DFT results

When FePO4-II is calculated with r2SCAN, the volume is 10.8 Å³ per atom. As measured, FePO4 (P3121) has a volume of 13.73 Å³/atom (diffraction).

When SnAuLu (P6_3mc, #186) is calculated with PBEsol, the volume is 22.1 Å³ per atom. When SnAuLu (F-43m) is measured, the volume is 23.58 Å³/atom (diffraction).

We ran MACE-MPA-0 (machine-learned potential) on In2Ga2AlP5 (R3m) (at 1.5 GPa) and found that its volume is 22.7 Å³ per atom.

We ran PBEsol on NbTaC2 (P-3m1, #164) and found that its volume is 11.2 Å³ per atom.

When WMoSSe3 (P3m1, #156) is calculated with PBE+D3(BJ), the volume is 19.2 Å³ per atom.

We ran PBE on CuSrSb (P6_3/mmc, #194) (ε_[0001] = -1%, uniaxial) and found that its volume is 26.4 Å³ per atom.

We ran PBEsol on La2Al3In (Pmm2) and found that its volume is 24.3 Å³ per atom.

We ran rVV10 on trigonal Ge2Sb2Te5 and found that its volume is 31.6 Å³ per atom.

We ran SevenNet-l3i5 (machine-learned potential) on NbSi4C3Ge2 (P3m1) (at 6 GPa) and found that its volume is 13.5 Å³ per atom.

When Nb2S5 (I4/mmm, #139) (at p = 7.5 GPa) is calculated with PBEsol, the volume is 23.3 Å³ per atom.

When Al2InSb2As (Imm2, #44) is calculated with RPBE, the volume is 30.8 Å³ per atom.

When Ti2YLaO6 (Fm-3m, #225) is calculated with PBEsol, the volume is 11.6 Å³ per atom.

When Zn6PAs3 (R-3m, #166) is calculated with LDA, the volume is 18.9 Å³ per atom.

We ran PBE on Al2InSc2N5 (R-3m, #166) (ε_[0001] = -1%, uniaxial) and found that its volume is 10.6 Å³ per atom.

We ran LDA on ZnCd2S2Se (Imm2, #44) (-2.4% equibiaxial strain in (010)) and found that its volume is 22.8 Å³ per atom.

When CdSnCaO3 (P4mm, #99) is calculated with LDA, the volume is 15.5 Å³ per atom.

When face-centered cubic Pd (-1% equibiaxial strain in (001)) is calculated with MEAM (force field), the volume is 14.6 Å³ per atom. As measured, unstrained Pd (Fm-3m) has a volume of 14.71 Å³/atom (diffraction).

We ran PET-OMat-S (machine-learned potential) on Mn2SSe (C2/m) (+1.6% uniaxial strain along [001]) and found that its volume is 17.8 Å³ per atom.

When SnSeTe (P3m1, #156) (at p = 2 GPa) is calculated with PBE+D3(BJ), the volume is 26.1 Å³ per atom.

When Mn2CaO3 (Cmmm, #65) is calculated with CHGNet 0.3.0 (machine-learned potential), the volume is 13.7 Å³ per atom.

When SnSiC2 (P3m1, #156) (ordered, space group P3m1, 12% unlike pairs) is calculated with PBEsol, the volume is 13.1 Å³ per atom.

When GaBSb2 (R3m, #160) is calculated with LDA, the volume is 22.4 Å³ per atom.

When wurtzite InSb (P6_3mc, #186) is calculated with PW91, the volume is 36.3 Å³ per atom. Experimentally, InSb (F-43m) has a volume of 34.12 Å³/atom (diffraction).

We ran r2SCAN on AlCu3Ag4 (Pmm2, #25) (+3% equibiaxial strain in (100)) and found that its volume is 15.3 Å³ per atom.

When Ga2NP (P3m1, #156) is calculated with PBEsol, the volume is 15.5 Å³ per atom.

When SnGe2O6 (C2) is calculated with PET-OMat-S (machine-learned potential), the volume is 15.6 Å³ per atom.

When PbGe5Si10 (P1, #1) is calculated with PBEsol, the volume is 21.8 Å³ per atom.

We ran PBEsol on In5CuSe8 (F-43m, #216) and found that its volume is 25.0 Å³ per atom.

We ran MACE-MPA-0 (machine-learned potential) on GaIn3Se4 (I-42m, #121) and found that its volume is 28.3 Å³ per atom.

We ran PET-MAD-S 1.6 (machine-learned potential) on Sn2HfBa3O9 (P4/mmm, #123) (ε_[110] = -1%, uniaxial) and found that its volume is 14.2 Å³ per atom.

When Ba2Hf2O5S (Pmmm) (at 3 GPa) is calculated with PBE, the volume is 16.3 Å³ per atom.

When Hf2SiN3 (C2/m) is calculated with PBEsol, the volume is 10.3 Å³ per atom.